First-principles data

PBE+D3(BJ) gives SnSi2O6 in C222 a computed direct band gap of 3.440 eV.

GGA-PBEsol predicts that YSc2N3 in P-3m1 has a formation energy of -1.98 eV per atom.

PET-OMat-S (machine-learned potential) gives Li2InBi in Fm-3m (P = 2 GPa) a VRH shear modulus G of 20.64 GPa, a Young's modulus (Voigt–Reuss–Hill average) of 53.42 GPa, an elastic constant C11 of 75.99 GPa, an elastic constant C12 of 26.94 GPa, an elastic constant C44 of 18.38 GPa and a VRH Poisson's ratio of 0.294.

GGA-PBEsol gives GeSi3 in P-3m1 a mean atomic volume of 20.7 Å^3/atom.

revPBE+D3(BJ) predicts that wurtzite aluminum antimonide in P63mc (-2.25% [0001] uniaxial strain) (remark: without LO-TO splitting) has a top zone-centre optical mode of 343 1/cm. Measurements on unstrained AlSb (F-43m) find a highest zone-centre phonon of 319 cm⁻¹ (infrared reststrahlen reflectivity).

GGA-PBEsol predicts that La2AlAs3 in P-6m2 has a mean atomic volume of 25.4 Å^3/atom.

GGA-PBE predicts that Na2InGa in F-43m has a formation energy of -0.09 eV per atom.

GGA-PBE predicts that ScInN2 in P4/mmm has a mean atomic volume of 12.3 Å^3/atom.